Formula  Space group  Case  Method  Remark  Result  lab value
Zr2SiGeO8  Pmmm  -1.5% biaxial strain in the (010) plane  PBEsol  -  a-axis lattice constant 2.977 angstrom; unit-cell parameter b 6.544 angstrom; unit cell dimension c 6.539 angstrom; ρ 5.360 g cm⁻³; average nearest-neighbor distance 1.906 angstrom; distance from zirconium to the closest atom in its first coordination shell 1.972 angstrom  -
YNi12B6  R-3m  -  PBE  -  a-axis lattice constant 9.472 angstrom; unit cell dimension c 7.367 angstrom  -
InGaSeTe  P-3m1  -1% (0001) biaxial strain  PBE+D3(BJ)  -  a-axis lattice constant 4.004 angstrom; unit cell dimension c 16.82 angstrom; ρ 5.562 g cm⁻³; average nearest-neighbor distance 2.630 angstrom; distance from indium to the closest atom in its first coordination shell 2.619 angstrom; longest In bond length in the first coordination shell 2.797 angstrom  -
Cd3HgZn2Te6  P3m1  -  PBE  -  a-axis lattice constant 4.555 angstrom; unit cell dimension c 22.57 angstrom; ρ 5.872 g cm⁻³; average nearest-neighbor distance 2.768 angstrom; distance from tellurium to the closest atom in its first coordination shell 2.679 angstrom; longest Te bond length in the first coordination shell 2.861 angstrom  -
C49-TiSi2  -  -  PBEsol  -  a-axis lattice constant 3.517 angstrom; unit-cell parameter b 13.35 angstrom; unit cell dimension c 3.556 angstrom; ρ 4.139 g cm⁻³; average nearest-neighbor distance 2.486 angstrom; distance from silicon to the closest atom in its first coordination shell 2.394 angstrom  density 3.9 g/cm³ (C49); TiSi2 (Cmcm): a = 3.55, b = 13.49, c = 3.55 Å (film, X-ray diffraction, on the paper's own axes)
LaLuAl2O6  P4/mmm  at 10 GPa  r²SCAN  -  a-axis lattice constant 3.672 angstrom; unit cell dimension c 7.336 angstrom; ρ 7.788 g cm⁻³; average nearest-neighbor distance 1.974 angstrom; distance from lutetium to the closest atom in its first coordination shell 2.548 angstrom; longest Lu bond length in the first coordination shell 2.596 angstrom  -
thortveitite-type Mn2V2O7  -  uniaxial strain ε = -1.2% along [010]  PBE  -  a-axis lattice constant 6.429 angstrom; unit-cell parameter b 8.673 angstrom; unit cell dimension c 5.088 angstrom; ρ 3.873 g cm⁻³; average nearest-neighbor distance 1.810 angstrom; distance from vanadium to the closest atom in its first coordination shell 1.740 angstrom  Mn2V2O7 (beta, monoclinic, C2/m): a = 6.713, b = 8.725, c = 4.969 Å (diffraction, on the paper's own axes); unstrained Mn2V2O7 (thortveitite type, C2/m): density 3.8 g/cm³ (X-ray)
Sn2GeSe6  C2/m  -1.2% (001) biaxial strain  PBE+D3(BJ)  -  a-axis lattice constant 13.50 angstrom; unit-cell parameter b 3.722 angstrom; unit cell dimension c 8.955 angstrom; ρ 5.966 g cm⁻³; average nearest-neighbor distance 2.645 angstrom; distance from germanium to the closest atom in its first coordination shell 2.598 angstrom  -
YAl4BN6  P3m1  at 6 GPa  PBE  -  a-axis lattice constant 3.112 angstrom; unit cell dimension c 15.28 angstrom; ρ 3.778 g cm⁻³; average nearest-neighbor distance 1.837 angstrom; distance from boron to the closest atom in its first coordination shell 1.499 angstrom; longest B bond length in the first coordination shell 1.499 angstrom  -
CdHgS2  Cm  uniaxial strain ε = -0.5% along [100]  r²SCAN  -  a-axis lattice constant 15.35 angstrom; unit-cell parameter b 4.194 angstrom; unit cell dimension c 7.230 angstrom; ρ 6.071 g cm⁻³; average nearest-neighbor distance 2.552 angstrom; distance from cadmium to the closest atom in its first coordination shell 2.547 angstrom  -
MgGeNP  P3m1  uniaxial strain ε = +2% along [11-20]  PBEsol  -  a-axis lattice constant 3.560 angstrom; unit cell dimension c 6.086 angstrom; ρ 3.484 g cm⁻³; average nearest-neighbor distance 2.020 angstrom; distance from phosphorus to the closest atom in its first coordination shell 2.333 angstrom; longest P bond length in the first coordination shell 2.348 angstrom  -
Sn3S5Se  P3m1  -  PBE+D3(BJ)  -  a-axis lattice constant 3.696 angstrom; unit cell dimension c 17.51 angstrom; ρ 4.773 g cm⁻³; average nearest-neighbor distance 2.602 angstrom; distance from selenium to the closest atom in its first coordination shell 2.687 angstrom; longest Se bond length in the first coordination shell 2.687 angstrom  -
SnSe  -  freestanding sheet  PBEsol  -  a-axis lattice constant 4.231 angstrom; unit-cell parameter b 4.233 angstrom; average nearest-neighbor distance 2.684 angstrom; thickness excluding van der Waals radii 2.709 angstrom  -
SbSI  P2_1/m  -  PBE+D3(BJ)  -  a-axis lattice constant 9.297 angstrom; unit-cell parameter b 4.049 angstrom; unit cell dimension c 10.09 angstrom; ρ 4.910 g cm⁻³; average nearest-neighbor distance 2.723 angstrom; lattice angle β of the conventional cell 90.95 deg  SbSI (Pnma): density 5.33 g/cm³ (308 K, X-ray)
Gd2LaNi9  R-3m  -  PBE+U  -  a-axis lattice constant 5.029 angstrom; unit cell dimension c 24.45 angstrom  -
Mo2Se3Te  P3m1  +0.8% (0001) biaxial strain  rev-vdW-DF2  -  a-axis lattice constant 3.387 angstrom; unit cell dimension c 13.22 angstrom; ρ 7.035 g cm⁻³; average nearest-neighbor distance 2.581 angstrom; distance from molybdenum to the closest atom in its first coordination shell 2.547 angstrom; longest Mo bond length in the first coordination shell 2.717 angstrom  -
Fe2Co3Ni3  P4mm  +1.5% (001) biaxial strain  PBEsol  -  a-axis lattice constant 3.539 angstrom; unit cell dimension c 6.834 angstrom; ρ 9.012 g cm⁻³; average nearest-neighbor distance 2.450 angstrom; distance from nickel to the closest atom in its first coordination shell 2.457 angstrom; longest Ni bond length in the first coordination shell 2.503 angstrom  -
ZrGeO4  I-4m2  at 8 GPa  PBEsol  -  a-axis lattice constant 3.771 angstrom; unit cell dimension c 10.09 angstrom; ρ 5.272 g cm⁻³; average nearest-neighbor distance 1.905 angstrom; distance from oxygen to the closest atom in its first coordination shell 1.866 angstrom; longest O bond length in the first coordination shell 2.414 angstrom  -
Ga3AsSb2  I-4m2  -  PBEsol  -  a-axis lattice constant 4.219 angstrom; unit cell dimension c 17.88 angstrom; ρ 5.507 g cm⁻³; average nearest-neighbor distance 2.564 angstrom  -
Ba3CaCo2O6  Cm  -  PBE+U  -  a-axis lattice constant 13.40 angstrom; unit-cell parameter b 4.165 angstrom; unit cell dimension c 7.420 angstrom; lattice angle β of the conventional cell 106.1 deg  -
Cs2TeSe2  Cmc2_1  uniaxial strain ε = +0.8% along [010]  PBE  -  a-axis lattice constant 8.181 angstrom; unit-cell parameter b 11.97 angstrom; unit cell dimension c 8.437 angstrom; ρ 4.432 g cm⁻³; average nearest-neighbor distance 3.032 angstrom; distance from cesium to the closest atom in its first coordination shell 3.691 angstrom  -
Y3In2Al2GaN8  Cm  -  PBEsol  -  a-axis lattice constant 21.09 angstrom; unit-cell parameter b 3.214 angstrom; unit cell dimension c 5.655 angstrom; ρ 6.381 g cm⁻³; average nearest-neighbor distance 2.174 angstrom; lattice angle β of the conventional cell 96.26 deg  -
Ag2Sn3  P-3m1  -  PBE  -  a-axis lattice constant 4.666 angstrom; unit cell dimension c 6.698 angstrom; ρ 7.519 g cm⁻³; average nearest-neighbor distance 2.917 angstrom  -
SrCuHfO4  I4mm  at 5 GPa  PBEsol  -  a-axis lattice constant 3.729 angstrom; unit cell dimension c 11.85 angstrom; ρ 7.933 g cm⁻³; average nearest-neighbor distance 2.031 angstrom; distance from oxygen to the closest atom in its first coordination shell 1.865 angstrom; longest O bond length in the first coordination shell 2.076 angstrom  -
MoVS4  -  sheet, -1.6% uniaxial strain in its plane, at right angles to a shortest lattice vector  PBEsol  -  a-axis lattice constant 3.150 angstrom; unit-cell parameter b 5.358 angstrom; average nearest-neighbor distance 2.338 angstrom; thickness excluding van der Waals radii 3.078 angstrom; distance from molybdenum to the closest atom in its first coordination shell 2.368 angstrom; longest Mo bond length in the first coordination shell 2.384 angstrom  -
ilmenite-type MnSnO3  -  at 9 GPa  PBEsol  -  a-axis lattice constant 5.301 angstrom; unit cell dimension c 13.99 angstrom; ρ 6.487 g cm⁻³; average nearest-neighbor distance 2.032 angstrom; distance from manganese to the closest atom in its first coordination shell 2.060 angstrom; longest Mn bond length in the first coordination shell 2.261 angstrom  MnSnO3 (R-3) at ambient pressure: a = 5.359, c = 14.505 Å (diffraction)
LiFePO4  R-3  +4.5% (0001) biaxial strain  PBE  not the ground state  a-axis lattice constant 5.142 angstrom; unit cell dimension c 22.97 angstrom; ρ 2.989 g cm⁻³; average nearest-neighbor distance 1.677 angstrom; distance from lithium to the closest atom in its first coordination shell 1.813 angstrom; longest Li bond length in the first coordination shell 1.813 angstrom  unstrained LiFePO4 (triphylite, Pnma): density 3.6 g/cm³
YSc4N5  R-3m  uniaxial strain ε = -1% along [0001]  PBEsol  -  a-axis lattice constant 3.225 angstrom; unit cell dimension c 39.02 angstrom; ρ 4.800 g cm⁻³; average nearest-neighbor distance 2.262 angstrom; distance from yttrium to the closest atom in its first coordination shell 2.350 angstrom; longest Y bond length in the first coordination shell 2.350 angstrom  -
Ni3Sn2Sb2  C2/m  uniaxial strain ε = +3% along [001]  LDA  -  a-axis lattice constant 11.98 angstrom; unit-cell parameter b 3.932 angstrom; unit cell dimension c 5.324 angstrom; ρ 8.925 g cm⁻³; average nearest-neighbor distance 2.533 angstrom; distance from nickel to the closest atom in its first coordination shell 2.485 angstrom  -
Y3Co6Sn5  Immm  -  PBE  -  a-axis lattice constant 4.298 angstrom; unit-cell parameter b 9.718 angstrom; unit cell dimension c 12.38 angstrom  -
Ge3Sn3N8  Pm  uniaxial strain ε = -1% along [001]  PBE  -  a-axis lattice constant 8.503 angstrom; unit-cell parameter b 3.286 angstrom; unit cell dimension c 8.454 angstrom; ρ 5.501 g cm⁻³; average nearest-neighbor distance 1.913 angstrom; distance from nitrogen to the closest atom in its first coordination shell 1.852 angstrom  -
ZrSnSe4  P-4m2  -  PBEsol  -  a-axis lattice constant 4.576 angstrom; unit cell dimension c 6.993 angstrom; ρ 5.964 g cm⁻³; average nearest-neighbor distance 2.657 angstrom  -